{"formula": "Ge₅Si₄C₃", "sg": "Pm", "xc": "vdW-DF2", "near-Fermi-level density of states (DOS, window half-width ≈ 0.4 eV) [states/eV per atom]": 0.065}
{"formula": "MgZn₅O₆", "sg": "C222", "case": "(010) in-plane biaxial strain of +0.8%", "xc": "vdW-DF-cx", "hole effective mass (harmonic mean over directions) [m₀]": 0.623}
{"formula": "TaNbMn", "sg": "Imma", "case": "ferromagnetic (001) planes stacked antiferromagnetically", "xc": "PBEsol", "near-Fermi-level density of states (DOS, window half-width ≈ 0.4 eV) [states/eV per atom]": 0.995, "largest on-site spin moment [Bohr magnetons]": 0.791, "energy relative to the FM-initialized state [meV per Mn atom]": -1.26}
{"formula": "Hg2CuTi-type Mn₂CoGe", "case": "uniaxial strain ∥ [110]: +3.6%", "xc": "vdW-DF-cx", "remark": "doubtful", "calculated energy gap [eV]": 0.00}
{"formula": "Ag₂InAsS₄", "sg": "Fmm2", "xc": "mBEEF", "remark": "doubtful: the cells may differ in a second way, such as a distortion that only some of them made, so their differences needn't come from the stated change", "calculated energy gap [eV]": 0.90}
{"formula": "Sr2Ca2Sb2Te", "sg": "I4/mmm", "xc": "r2SCAN+rVV10", "hole effective mass (harmonic mean over directions) [m₀]": 0.321}
{"formula": "C₃ClN", "sg": "P2₁/m", "xc": "r2SCAN+D3(BJ)", "calculated energy gap [eV]": 3.91}
{"formula": "Pb₂Mg₂SSe₃", "sg": "P4mm", "case": "at 1.5 GPa", "xc": "GLLB-SC", "electron effective mass [m₀]": 0.38}
{"formula": "Sc₄RhCu₂In", "sg": "R3̄m", "case": "shear strain of +1.5% between the [0001] and [11̄00] directions", "xc": "r2SCAN", "near-Fermi-level density of states (DOS, window half-width ≈ 0.2 eV) [states/eV per atom]": 0.606, "ΔE vs. the undeformed cell [meV/atom]": 0.506, "τ [GPa]": 0.582}
{"formula": "CaZnOTe", "sg": "P6₃mc", "xc": "evGW0@PBEsol", "calculated energy gap [eV]": 2.80}
{"formula": "Cr3WB4", "sg": "Pc", "case": "+2.4% biaxial strain in the (001) plane, other dimensions held", "xc": "MGGAC", "near-Fermi-level density of states (DOS, window half-width ≈ 0.4 eV) [states/eV per atom]": 0.575}
{"formula": "Mo2In2C", "sg": "P63/mmc", "case": "+2% biaxial strain in the (0001) plane, other dimensions held", "xc": "LDA", "near-Fermi-level density of states (DOS, window half-width ≈ 0.2 eV) [states/eV per atom]": 0.606}
{"formula": "WCo₇", "sg": "Fm3̄m", "case": "(001) in-plane biaxial strain of +2%", "xc": "r2SCAN", "cell volume per atom [A^3/atom]": 11.3}
{"formula": "TiV₂N", "sg": "P4/nmm", "xc": "HSE06", "calculated energy gap [eV]": 0.00}
{"formula": "HfPo", "sg": "Fm3̄m", "xc": "WC", "near-Fermi-level density of states (DOS, window half-width ≈ 0.2 eV) [states/eV per atom]": 1.117}
{"formula": "InVO4", "sg": "Cmcm", "xc": "DD-RSH-CAM", "calculated lowest direct band-gap energy E_dir [eV]": 6.571}
{"formula": "TiCo₅As", "sg": "P4/mmm", "xc": "optPBE-vdW", "net magnetic moment μ [μB/atom]": 0.46}
{"formula": "Sn₂SeTe", "case": "two-dimensional structure, both in-plane lattice constants changed by +2%", "xc": "HSE12s", "calculated lowest direct band-gap energy E_dir [eV]": 1.383, "hole effective mass (harmonic mean over directions) [m₀]": 0.289}
{"formula": "C4H8N2Se4", "sg": "C2/m", "xc": "vdW-DF", "heat of formation [eV atom⁻¹]": 0.07}
{"formula": "Cu7Ru", "sg": "Fm-3m", "xc": "r2SCAN", "near-Fermi-level density of states (DOS, window half-width ≈ 0.4 eV) [states/eV per atom]": 0.675}
{"formula": "MgYIr₄", "sg": "F4̄3m", "xc": "PBEsol", "cell volume per atom [A^3/atom]": 16.9}
{"formula": "Ca₂BiNbO₆", "sg": "C2/m", "case": "uniaxial strain ∥ [010]: -2%", "xc": "mBEEF", "hole effective mass (harmonic mean over directions) [m₀]": 0.515}
{"formula": "Nb₃IrNi₃Si₅", "sg": "R3m", "xc": "MACE-MPA-0 (machine-learned potential)", "heat of formation [eV atom⁻¹]": -0.31}
{"formula": "Ni₂Cu₅", "sg": "R3̄m", "xc": "EAM (force field)", "remark": "without LO-TO splitting", "highest-frequency Γ mode without LO–TO splitting [cm-1]": 296}
{"formula": "zinc monoxide", "sg": "P3m1", "case": "uniaxial strain ∥ [112̄0]: -2.4%", "xc": "r2SCAN", "cell volume per atom [A^3/atom]": 11.8, "expt.": "unstrained ZnO (P63mc): volume 11.90 Å³/atom (298 K, diffraction)"}
{"formula": "Sc4RuCo", "sg": "I422", "case": "at 4 GPa", "xc": "HSE06", "calculated energy gap [eV]": 0.00}
{"formula": "Cd₇ZnS₆Se₂", "sg": "P3m1", "xc": "HSE06", "heat of formation [eV atom⁻¹]": -0.76}
{"formula": "BeCd₆Se₅Te₂", "sg": "R3m", "xc": "PET-MAD-S 1.6 (machine-learned potential)", "remark": "without LO-TO splitting", "highest-frequency Γ mode without LO–TO splitting [cm-1]": 506}
{"formula": "gurimite (barium orthovanadate)", "case": "+2% biaxial strain parallel to (0001), zero out-of-plane strain", "xc": "G0W0+BSE", "ground-state direct-exciton binding energy [eV]": 2.013, "excitation energy of the lowest-lying bright excitonic state [eV]": 4.459, "refractive index at 589 nm including excitonic effects": 1.914}
{"formula": "Pd3Sb", "sg": "Pm-3m", "case": "on the lattice of Ni3Sb", "xc": "HSE06", "calculated energy gap [eV]": 0.00}
{"formula": "RuNi₅", "sg": "Amm2", "xc": "MACE-MPA-0 (machine-learned potential)", "VRH shear modulus G [GPa]": 93.47, "E_Hill [GPa]": 245.3, "Poisson's ratio (Voigt–Reuss–Hill average)": 0.312, "longitudinal sound speed in the polycrystalline material [km/s]": 5.998, "polycrystalline transverse sound velocity [km/s]": 3.135, "Debye temperature from elastic constants [K]": 462.8}
{"formula": "indium(II) sulfide", "sg": "Pm3̄m", "xc": "SCAN", "near-Fermi-level density of states (DOS, window half-width ≈ 0.2 eV) [states/eV per atom]": 0.231, "average electron speed at the Fermi level [10⁵ m/s]": 11.36}